When a Br dopant on a Se site in CdZnSSe (space group P3m1) (1 in every 9 substituted) is calculated with r²SCAN, the lattice constant a is 4.055 Å, the c-axis length is 6.833 Å, the average nearest-neighbor distance at the 4-coordinate dopant site is 2.777 Å and the change in average atomic volume is 1.443 %.
We ran PET-OMat-S+D3(BJ) (machine-learned potential) on the cadmium aluminum selenide CdAl₂Se₄ (space group C2) and found that its average volume per atom is 25 Å3/atom. Experimentally, CdAl2Se4 (I-4) has a volume of 25.20 Å³/atom (diffraction).